Simulation summary

Sc4Ru7Ge6 [Im-3m], As substitutional on Ge, 1 in every 12 substituted
functional: r2SCAN+SOC
density of states within about 0.4 eV of the Fermi energy: 0.686 states/eV per atom

ordered Sc4SnSe1.5S1.5 [C2/m]
functional: PET-MAD-S 1.6 (machine-learned potential)
polycrystalline shear wave velocity: 3.045 km/s
Debye temperature (elastic): 366.9 K

MgRhNiIn [F-43m], neutral H in an interstitial position, 32 atoms per supercell
functional: PBEsol
remark: doubtful
density of states within about 0.4 eV of the Fermi energy: 0.442 states/eV per atom

Ta2PtAl3 [R-3m], neutral Pt vacancy defect, 24 atoms per supercell, pure elements as reference
functional: rev-vdW-DF2
remark: doubtful: it includes the strain energy of another functional's geometry
energy of formation: 2.9 eV

Sr3Au9Ag2 [C2/m]
functional: HSE06
density of states within about 0.4 eV of the Fermi energy: 0.236 states/eV per atom

TaNiSi [R-3m], Al substitutional on Si, 1 in every 8 substituted
functional: rev-vdW-DF2
density of states within about 0.4 eV of the Fermi energy: 0.562 states/eV per atom

Rh3In [Pmmn], (001) surface, 9.5 Å film
functional: r2SCAN
density of states within about 0.2 eV of the Fermi energy: 1.194 states/eV per atom

CoPdCuSn [P3m1]
functional: SG4
density of states within about 0.4 eV of the Fermi energy: 1.095 states/eV per atom

SrZnCl4 [C2/c], Cd substituting for Zn, 1 in 4
functional: HSE06
calculated max. energy gap near E_F: 5.840 eV
calculated occupied-unoccupied gap: 5.840 eV

Sr3Al2Si2 [Immm], (010) surface, 7.1 Å film
functional: PET-OMat-S (machine-learned potential)
E_surf: 0.7 J/m2

Rb2AsOF5 [I4mm]
functional: PBEsol
Voigt–Reuss–Hill shear modulus: 7.94 GPa
VRH-averaged elastic modulus E: 20.87 GPa
elastic constant C11: 30.48 GPa
elastic constant C12: 13.05 GPa
elastic constant C13: 13.59 GPa
elastic constant C33: 27.79 GPa

InS [Pnnm], Ni substituting for S, 1 in 16
functional: r2SCAN
calculated max. energy gap near E_F: 1.465 eV
calculated occupied-unoccupied gap: 1.465 eV
lab value: undoped InS (orthorhombic, Pnnm): band gap = 2.11 eV (single crystal, 10 K, optical absorption)